First-principles data

Compound & Space group & Method & Formation enthalpy [eV per atom] & measured \\
\hline
Mn$_3$Al$_2$Si$_3$O$_{12}$ & Ia$\bar{3}$d, No. 230 & optB88-vdW & -2.65 & formation enthalpy -5695 kJ/mol, or -2.951 eV/atom (polycrystal) \\
BaSn5 & P6/mmm & AM05 & -0.35 & - \\
blue gold (AuIn$_2$) & - & r2SCAN+rVV10 & -0.29 & formation enthalpy -18 kcal/mol (298.15 K) \\
Pd$_2$Al & Pnma, No. 62 & rev-vdW-DF2 & -0.83 & - \\